Formula; Space group; System; Theory; Calculated VBM–CBM gap [eV]; observed
M-yttrium tantalate; No. 15; (110) slab, thickness t = 14.2 Å; DFT-HSE06; 5.23; bulk YTaO4 (C2/c): band gap 5.0 eV (transmittance)
Sr2RhZn; No. 160; (11-20) slab, thickness t = 8.6 Å; DFT-HSE06; 0.00; -